Task: estimate the PET-OMAD-S (machine-learned potential) result for tetragonal AlCuMg$_{2}$S$_{4}$ in I$\bar{4}$, tetragonal.
Answer: elastic stiffness coefficient c$_{44}$ 34.61 GPa, Poisson's ratio (Voigt–Reuss–Hill average) 0.346, aggregate compressional wave velocity V$_{P}$ 6.066 km/s, aggregate shear-wave velocity V$_{S}$ 2.945 km/s and θ$_{D}$^el 361.9 K

Q: What does PBEsol give for KBiSSe in R3m (remark: doubtful)?
A: The directionally averaged hole effective mass (harmonic mean) is 1.580 m₀.

Q: What does r2SCAN+D3(BJ) give for β-MoGe2 in I4/mmm (-1.6% uniaxial strain along [001])?
A: The DOS within ~0.2 eV of E$_{F}$ is 0.115 states/eV per atom, the strain energy is 4.610 meV atom⁻¹ and the axial stress under uniaxial loading (tensile positive) is -6.431 GPa.

Task: estimate the HSE06 result for Be2ZnCdS4 in Pc.
Answer: average of the 4 shortest interatomic distances from the S site 2.280 Å

Q: What does rMS-RPBEl give for trigonal CRuTiV in P$\bar{3}$m1, trigonal (remark: doubtful: it includes the strain energy of another functional's geometry)?
A: The formation energy from the elements is -0.49 eV/atom.

Task: estimate the PET-OMAD-S (machine-learned potential) result for orthorhombic ordered Sn$_{0.5}$Si$_{0.5}$HfO$_{4}$ in Cmmm, orthorhombic.
Answer: G$_{VRH}$ 110.4 GPa, VRH Young's modulus 284.2 GPa, Poisson's ratio (Voigt–Reuss–Hill average) 0.287, aggregate compressional wave velocity V$_{P}$ 6.860 km/s, aggregate shear-wave velocity V$_{S}$ 3.748 km/s and θ$_{D}$^el 557.5 K

Task: estimate the PBEsol+DMFT result for rhombohedral perovskite CuLaO$_{3}$.
Answer: maximum long-time d-shell magnetic moment in the paramagnetic phase 0.103 Bohr magnetons, maximum equal-time d-shell moment 0.941 Bohr magnetons and m*/m$_{band}$ 1.315

Task: estimate the r2SCAN result for Y2NiSi in Amm2 (on the lattice of Y2IrSi).
Answer: DOS within ~0.2 eV of E$_{F}$ 0.931 states/eV per atom and mean carrier speed at the Fermi energy 2.254 10⁵ m/s

Task: estimate the HSE06 result for cubic AuMoTi$_{2}$ in Fm$\bar{3}$m, cubic.
Answer: minimum optical phonon frequency ω$_{min}$ at the Γ point (imaginary modes negative) 166.3 1/cm

Task: estimate the PET-OMat-S (machine-learned potential) result for triclinic Nb$_{4}$W in P$\bar{1}$, triclinic.
Answer: frequency of the highest optical mode at Γ in the computed cell 211.2 1/cm

Q: What does EV93 give for Sc3Al3N2O6 in C2/m?
A: The orientationally averaged electronic relative permittivity ε$_{r}$,∞ is 4.497 and the long-wavelength index of refraction (isotropic average) is 2.121.

Task: estimate the PBEsol result for trigonal Al$_{2}$CF$_{2}$ in P$\bar{3}$m1, trigonal.
Answer: minimum optical phonon frequency ω$_{min}$ at the Γ point (imaginary modes negative) 105.0 1/cm

Experimentally, HgBr2 (orthorhombic, Cmc21) has a formation enthalpy of -0.5897 eV/atom (298.15 K).
Q: What does LDA give for HgBr2 in P3m1?
A: The formation energy from the elements is -0.79 eV/atom.

Experimentally, unstrained BP (F-43m) has a volume of 11.77 Å³/atom (diffraction).
Task: estimate the PBEsol result for zinc-blende boron phosphide (uniaxially strained by +2% along [110]).
Answer: mean atomic volume 11.7 Å^3/atom

Task: estimate the TM result for hexagonal MoN$_{2}$Zn in P6$_{3}$/mmc, hexagonal ((10$\bar{1}$0)-plane biaxial strain: -0.75%).
Answer: strain energy 1.985 meV atom⁻¹ and avg. in-plane stress (+ = tension) -4.182 GPa

Measurements on unstrained SnS (alpha-SnS, orthorhombic Pnma) find a smallest direct gap of 1.3 eV (single crystal, 300 K, spectroscopic ellipsometry).
Q: What does QSGW give for herzenbergite (tin monosulfide) ((001)-plane biaxial strain: -3%)?
A: The theoretical minimum vertical band gap is 1.654 eV.

Task: estimate the mBEEF result for monoclinic Al$_{2}$CuTi$_{3}$ in Pm, monoclinic.
Answer: DOS within ~0.2 eV of E$_{F}$ 0.650 states/eV per atom

Q: What does MACE-MPA-0 (machine-learned potential) give for trigonal MoNV in P3m1, trigonal?
A: The mean atomic volume is 11.3 Å^3/atom.

Q: What does SOGGA give for LiSrP in P4/nmm?
A: The formation energy from the elements is -0.96 eV/atom.

Q: What does PBEsol give for BaSr2Pd6Sn3 in C2/m?
A: The volumetric mass density is 7.554 g/cm³, the ⟨d$_{NN}$⟩ is 2.790 Å, the a is 7.936 Å, the lattice parameter b is 13.78 Å, the lattice parameter c is 5.883 Å and the β (conventional cell) is 116.7 deg.

Q: What does r2SCAN give for trigonal IrLiTe$_{2}$ in P$\bar{3}$m1, trigonal?
A: The formation energy from the elements is -0.62 eV/atom.

Q: What does PET-OMat-S (machine-learned potential) give for hexagonal GeNbNi in P$\bar{6}$2m, hexagonal?
A: The bulk modulus B is 177 GPa.

Q: What does WC give for trigonal GeSi$_{9}$Sn$_{2}$ in P3m1, trigonal (remark: doubtful: it includes the strain energy of another functional's geometry)?
A: The formation energy from the elements is 0.11 eV/atom.

Task: estimate the PBEsol result for Pb3HgSn2Te6 in Amm2.
Answer: DOS within ~0.4 eV of E$_{F}$ 0.276 states/eV per atom

Task: estimate the r2SCAN result for cubic Al$_{3}$Co$_{5}$ in Im$\bar{3}$m, cubic.
Answer: formation energy from the elements -0.40 eV/atom

Task: estimate the SCAN result for tetragonal AsGa$_{6}$P$_{5}$ in P$\bar{4}$m2, tetragonal (remark: doubtful: it includes the strain energy of another functional's geometry).
Answer: formation energy from the elements -0.44 eV/atom

Q: What does r2SCAN give for EuVNiAs2 in I-4m2 (remark: without LO-TO splitting)?
A: The highest-frequency Γ mode without LO–TO splitting is 321 1/cm.

Task: estimate the r2SCAN result for Sc3P2Se in Immm (on the lattice of Sc3As2Se) (remark: without LO-TO splitting).
Answer: highest-frequency Γ mode without LO–TO splitting 308 1/cm

Task: estimate the PET-OMat-S (machine-learned potential) result for Heusler Co$_{2}$MnSn ((001)-plane biaxial strain: -3%) (remark: without LO-TO splitting).
Answer: highest-frequency Γ mode without LO–TO splitting 254 1/cm

Q: What does PBEsol give for monoclinic F$_{8}$SiSr$_{2}$ in C2/m, monoclinic?
A: The theoretical E$_{gap}$ is 6.76 eV.

Q: What does HSE06 give for hexagonal GeNbPd in P6$_{3}$/mmc, hexagonal?
A: The formation energy from the elements is -0.50 eV/atom.

Q: What does GFN1-xTB (tight binding) give for trigonal ordered Ge$_{0.25}$Si$_{0.75}$ in P3m1, trigonal?
A: The mean atomic volume is 22.6 Å^3/atom.